DFT results

AlGaInSb3 (Imm2) (uniaxial strain ∥ [001]: +1%, transverse dimensions constant) was studied in DFT-PBEsol, where its minimum optical phonon frequency ω_min at the Γ point (imaginary modes negative) equals 41.34 cm⁻¹.
CoFe2Pt (Pmm2) was studied in DFT-r2SCAN, where its net spin moment equals 1.99 μ_B/atom.
ordered PbS0.875Se0.125 (P2/m) ((001)-plane biaxial strain: +1.5%, cell clamped out of plane) was studied in DFT-PBEsol, where its strain energy per atom equals 4.496 meV per atom and its average in-plane stress (tensile positive) equals 1.858 GPa.
ordered Sn0.5Ge0.5 (Pmma) (uniaxial strain ε = +0.8% along [100]) was studied in DFT-PBEsol, where its cell parameter a equals 4.336 Å, its unit cell dimension b equals 4.321 Å, its unit-cell parameter c equals 6.131 Å, its mass density equals 5.532 g/cm³, its average nearest-neighbor distance equals 2.595 Å and its d_min(Sn–first shell) equals 2.648 Å.
Within PBE+U, CsMnTiF7 (Cmcm) is found to have a net spin moment of 0.50 μ_B/atom.
marcasite-type RuP2 (Pnnm) (+1% uniaxial strain along [100]) was studied in DFT (LDA), where its cell volume per atom equals 14.2 Å³/atom. Experimentally, unstrained RuP2 (Pnnm) has a volume of 14.42 Å³/atom (diffraction).
PbSeSnTe (Pmn21) (at 6 gigapascals) was studied in B3LYP, where its calculated lowest direct band-gap energy E_dir equals 1.407 eV.
copper indium oxide (CuInO2) (I4mm) (at 8 gigapascals) was studied in r2SCAN+D3(BJ), where its cell volume per atom equals 12.4 Å³/atom. Experiment gives CuInO2 (R-3m) at ambient pressure a volume of 13.60 Å³/atom (diffraction).
Within DFT-PBEsol, Cu3In2O6Sc (P-3m1) (remark: doubtful) is found to have a reciprocal of the direction-averaged inverse hole effective mass of 4.180 m_0.
Within DFT-PBEsol, CdNiTi (P-62m) is found to have a near-Fermi-level density of states (DOS, window half-width ≈ 0.2 eV) of 1.048 states/eV per atom.
Within HSE06@PBE, Ba3HfSn2O9 (P4/mmm) (-3% biaxial strain in the (001) plane) is found to have a calculated lowest direct band-gap energy E_dir of 3.794 eV.
Within GLLB-SC, O8ScTa2Y (P2) ((001) biaxial strain, ε = +0.8%) (remark: doubtful) is found to have a reciprocal of the direction-averaged inverse hole effective mass of 3.113 m_0.